| formula | symmetry | case | experimental value | functional | remark | ionization potential (IP) [eV] |
|---|---|---|---|---|---|---|
| trigonal Pb3S2Se | P-3m1 | (10-10) slab, 14.6 Å slab | - | RPBE | - | 4.6 |
| beta-zirconium nitride chloride | - | nanosheet, 2-layer | - | PBE+D2 | - | 6.6 |
| thenardite (Na2SO4) | Fddd | (010) surface, 12.2 Å film | - | PBEsol | - | 6.4 |
| trigonal In2AlSb2As | P3m1 | (11-20) slab, 8.9 Å slab | - | r2SCAN+rVV10 | - | 5.1 |
| monoclinic ordered W0.5Mo0.5O2 | Cm | nanosheet, 1L | - | PBE | - | 6.6 |
| zinc blende magnesium telluride | - | (110) slab, 4.6 Å slab | - | r2SCAN | - | 6.3 |
| wurtzite beryllia | - | (11-20) slab, 10.8 Å slab | - | PBE | - | 7.8 |
| CsCl-type RbI | Pm-3m | (110) surface, 9.2 Å film | RbI (Fm-3m): ionisation energy 7.12 eV (photoelectric threshold) | HSE06 | - | 5.6 |
| lithium gallium sulfide (LiGaS2) | - | (11-20) slab, thickness: approx. 8 Å, indexing: ordered cell, substitution: O for outermost S | - | PBE+D3(BJ) | - | 5.8 |
| ordered Sn0.5Ge0.5BiSbTe4 | - | nanosheet | - | HSEsol | doubtful | 4.7 |
| trigonal calcium nitride hydride (Ca2NH) | P-3m1 | (10-10) slab, 9.0 Å slab | - | LDA | - | 2.8 |
| monoclinic In3Al2GaP3As3 | Cm | (010) slab, 18.4 Å slab | - | PBEsol | - | 5.2 |
| rhombohedral ordered Ga0.5Al0.5P0.5Sb0.5 | R3m | (11-20) slab, 4.1 Å slab | - | PBEsol | - | 5.4 |
| orthorhombic FeAlF5 | Immm | (100) slab, 3.6 Å slab | - | vdW-DF-C09 | - | 5.4 |
| Al5GaN6 | P31m | (10-10) surface, 14.1 Å film | - | HSE06 | - | 6.6 |
| trigonal SnGeSi4 | P3m1 | (11-20) slab, H-capped slab of thickness 4.0 Å | - | SCAN | - | 5.2 |
| InTe | R3m | sheet, 1 layer | - | r2SCAN+D3(BJ) | - | 5.7 |
| trigonal ordered Ga0.5Al0.5P | P3m1 | (11-20) slab, 7.8 Å slab | - | HSE06@PBE | - | 6.2 |
| tetragonal Ga3As2P | I-4m2 | (100) slab, 8.0 Å slab | - | PBE0@PBE | - | 5.8 |
| W2SSe3 | Pmc21 | sheet, 1 layer | - | HSE06@PBE | doubtful | 5.6 |
| Zn2SSe | P3m1 | (11-20) surface, 7.9 Å film | - | PBEsol+D3(BJ) | - | 6.0 |
| CuPt-ordered In0.5Al0.5P | - | (11-20) slab, 8.1 Å slab | - | PBEsol | - | 5.6 |
| tetragonal lithium metaaluminate (LiAlO2) | P41212 | (001) slab, 7.9 Å slab | - | HSE06@PBE | - | 7.6 |
| rhombohedral InAlO3 | R3c | (11-20) slab, 7.7 Å slab | - | vdW-DF | - | 6.7 |
| cubic indium(III) phosphide | F-43m | (110) slab, 10.5 Å slab | ionisation energy 5.69 eV (zincblende, (110) face, 300 K, photoemission) | RPBE+D3(BJ) | - | 5.2 |
| Cs2Se | Pnma | (001) surface, 21.4 Å film | - | HSE06@PBE | - | 3.5 |
| trigonal Si3H | P-3m1 | nanosheet, 1L | - | HSE06@PBE | - | 5.0 |
| trigonal InAl2P2As | P3m1 | (11-20) slab, 6.0 Å slab | - | LDA | - | 5.5 |
| WZ aluminum arsenide | - | (11-20) slab, 10.0 Å slab | AlAs (F-43m): ionisation energy 6 eV | PBEsol+D3(BJ) | - | 5.4 |
| ScAlN2 | P3m1 | (11-20) surface, 8.4 Å film | - | PBE | - | 4.3 |
| hexagonal gallium(II) selenide (GaSe) | P-6m2 | nanosheet, 1L | GaSe (P-6m2): ionisation energy 5.4 eV (ultraviolet photoemission in ultrahigh vacuum) | MS2 | - | 6.1 |
| rhombohedral GeSb2SeTe3 | R3m | nanosheet, 1L | - | HSE06 | doubtful | 5.3 |